Computed values

When LiLaO(OH)₂ (P2₁) is calculated with HSE06, the calculated least direct gap is 5.54 eV, the density is 4.05 g/cm³ and the energy above competing phases is 25 meV/atom.
When cesium cyanate (Ima2) is calculated with HSE06, the calculated least direct gap is 5.99 eV.
We ran HSE06 on CuHS (P-3m1) and found that its calculated least direct gap is 1.49 eV.
When SbI3 (C2/m) is calculated with HSE06, the calculated least direct gap is 2.33 eV. In the lab, SbI3 (R-3) shows a band gap of 2.3 eV.
When MgGa₂Br₈ (I-4m2) is calculated with HSE06, the calculated least direct gap is 3.91 eV.
We ran HSE06 on KTaWN₄ (I-4) and found that its calculated least direct gap is 2.82 eV, its density is 5.20 g/cm³ and its energy above competing phases is 35 meV/atom.
We ran HSE06 on spinel Sn3N4 (Fd-3m) and found that its calculated least direct gap is 1.77 eV, its density is 7.51 g/cm³ and its energy above competing phases is 236 meV/atom. As measured, it has a band gap of 1.55 eV (γ, spinel) and a density of 7.42 g/cm³ (γ, spinel).
When Na4InBr5 (I4/m) is calculated with HSE06, the calculated least direct gap is 3.25 eV.
When Rb₄Ag₂CdTe₄ (Amm2) is calculated with HSE06, the calculated least direct gap is 1.43 eV and the calculated band gap with spin-orbit coupling is 1.17 eV.
We ran HSE06 on KSrP (P-62m) and found that its calculated least direct gap is 1.49 eV.
We ran HSE06 on K₃NaGe₄ (Cmcm) and found that its calculated least direct gap is 1.73 eV.
We ran HSE06 on GaSCl (Pnnm) and found that its calculated least direct gap is 4.33 eV.
We ran HSE06 on Li₅InO₄ (P2/m) and found that its calculated least direct gap is 5.25 eV.
We ran HSE06 on K2NaCu3P2 (R-3m) and found that its calculated least direct gap is 1.77 eV.
We ran HSE06 on Cs₃KHBr₅ (P4mm) and found that its calculated least direct gap is 5.54 eV.
When Na₅Li₄Ta₃S₁₂ (P2/c) is calculated with HSE06, the calculated least direct gap is 2.66 eV and the density is 3.86 g/cm³.
We ran HSE06 on PbBr2 (P-62m) and found that its calculated least direct gap is 3.33 eV. Experimentally, PbBr2 (Pnma) has an optical gap of 3.97 eV (8 K, polarized reflectance).
We ran HSE06 on RbIn₄Br₅ (R-3m) and found that its calculated least direct gap is 2.08 eV.
When ZrPI (Pmmn) is calculated with HSE06, the calculated least direct gap is 0.58 eV.
We ran HSE06 on HgV2O6 (C2/m) and found that its calculated least direct gap is 3.97 eV and its calculated band gap with spin-orbit coupling is 3.82 eV.
We ran HSE06 on CaCuAs (P6₃/mmc) and found that its calculated least direct gap is 1.21 eV.
When CsGa2SbSe2 (P-4m2) is calculated with HSE06, the calculated least direct gap is 0.88 eV.
We ran r²SCAN on PdPtS₂ (P4₂/m) and found that its calculated least direct gap is 0.21 eV.
When LaZn3P3 (P63/mmc) is calculated with HSE06, the calculated least direct gap is 1.77 eV.
We ran HSE06 on Na₂Pd(CN)₄ (I4₁/a) and found that its calculated least direct gap is 6.01 eV, its density is 2.21 g/cm³ and its energy above competing phases is 153 meV/atom.
When berlinite (aluminum phosphate) is calculated with HSE06, the calculated least direct gap is 7.82 eV.
When KLiZn₂As₂ (P-3m1) is calculated with HSE06, the calculated least direct gap is 1.19 eV.
When AlSiTe₃ (P-31m) is calculated with HSE06, the calculated least direct gap is 1.88 eV.
We ran r2SCAN+rVV10 on RbLiCu₂Br₄ (I222) and found that its calculated least direct gap is 3.00 eV.
When K₂LiCoH₆ (P-3m1) is calculated with HSE06, the calculated least direct gap is 4.54 eV.
When Be₂Al₂S₅ (P1) is calculated with HSE06, the calculated least direct gap is 4.21 eV.
When NaNbSiO₅ (Cc) is calculated with HSE06, the calculated least direct gap is 4.90 eV.